Q: What does HSE06 give for Rb3RhH6 (space group Fm-3m) (at 6 GPa)?
A: The cell length a is 8.244 Å, the density is 4.331 g cm⁻³, the mean NN distance is 1.984 Å, the d_min(Rh–first shell) is 1.638 Å, the longest Rh bond length in the first coordination shell is 1.638 Å and the volumetric strain is -15.63 %.

Task: estimate the r2SCAN result for ordered GaP0.6As0.4 (space group C2) (-3% biaxial strain in the (010) plane).
Answer: cell length a 12.00 Å, unit cell dimension b 5.672 Å, unit-cell edge length c 8.488 Å, density 4.804 g cm⁻³, mean NN distance 2.352 Å and d_min(P–first shell) 2.335 Å

Task: estimate the PBEsol result for TiCo7 (space group P-6m2) (remark: doubtful).
Answer: cell length a 4.976 Å, unit-cell edge length c 4.016 Å, density 8.876 g cm⁻³ and mean NN distance 2.441 Å

Q: What does r2SCAN give for Ba3SrCu4O8 (space group Cm) (+3% biaxial strain in the (010) plane)?
A: The cell length a is 7.992 Å, the unit cell dimension b is 7.898 Å, the unit-cell edge length c is 8.673 Å, the density is 5.501 g cm⁻³, the mean NN distance is 2.113 Å and the d_min(Cu–first shell) is 1.900 Å.

Task: estimate the HSE06+D3 result for C2H6Hg (space group P2_1/c).
Answer: cell length a 7.407 Å, unit cell dimension b 7.862 Å, unit-cell edge length c 7.907 Å, density 3.783 g cm⁻³, mean NN distance 1.204 Å and lattice parameter β (conventional cell) 118.4 deg

Q: What does HSE06 give for CuFeBr2I2 (space group P1) (+2% biaxial strain in the (010) plane)?
A: The cell length a is 6.436 Å, the unit cell dimension b is 6.325 Å, the unit-cell edge length c is 7.091 Å, the density is 3.879 g cm⁻³, the mean NN distance is 2.453 Å and the d_min(Br–first shell) is 2.364 Å.

Q: What does r2SCAN give for La4NiO8 (space group Cmmm) (+0.5% uniaxial strain along [001])?
A: The cell length a is 5.296 Å, the unit cell dimension b is 12.68 Å, the unit-cell edge length c is 5.334 Å, the density is 6.881 g cm⁻³, the mean NN distance is 2.092 Å and the d_min(Ni–first shell) is 1.828 Å.

Q: What does r2SCAN give for Ag6GeSO8 (space group I4_1/amd) (+0.5% biaxial strain in the (001) plane)?
A: The cell length a is 7.014 Å, the unit-cell edge length c is 18.16 Å, the density is 6.541 g cm⁻³, the mean NN distance is 1.861 Å, the d_min(Ge–first shell) is 1.767 Å and the longest Ge bond length in the first coordination shell is 1.767 Å.
In the lab, unstrained Ag6GeSO8 (I41/amd) shows a = 7.149, c = 18.063 Å (diffraction).

Q: What does r2SCAN give for Si7C (space group Pm)?
A: The cell length a is 6.034 Å, the unit cell dimension b is 3.622 Å, the unit-cell edge length c is 6.332 Å, the density is 2.503 g cm⁻³, the mean NN distance is 2.136 Å and the lattice parameter β (conventional cell) is 90.40 deg.

Task: estimate the r2SCAN result for Hf4TiAl3 (space group Fmmm) (+3% biaxial strain in the (001) plane).
Answer: cell length a 6.341 Å, unit cell dimension b 8.167 Å, unit-cell edge length c 12.00 Å, density 9.009 g cm⁻³, mean NN distance 2.969 Å and d_min(Ti–first shell) 2.959 Å

Q: What does PBEsol give for Gadox (Gd2O2S)?
A: The cell length a is 3.820 Å, the unit-cell edge length c is 6.596 Å, the density is 7.541 g cm⁻³, the mean NN distance is 2.403 Å, the d_min(Gd–first shell) is 2.284 Å and the longest Gd bond length in the first coordination shell is 2.303 Å.
In the lab, it shows a = 3.851, c = 6.667 Å (hexagonal La2O3 type) and a density of 7.34 g/cm³.

Task: estimate the r2SCAN result for Ag2SO3 (space group P21/c).
Answer: cell length a 4.589 Å, unit cell dimension b 7.991 Å, unit-cell edge length c 10.28 Å, density 5.619 g cm⁻³, mean NN distance 1.792 Å and lattice parameter β (conventional cell) 111.9 deg
Measurements on it find a = 4.651, b = 7.891, c = 11.173 Å (diffraction, on the paper's own axes) and a density of 5.4 g/cm³.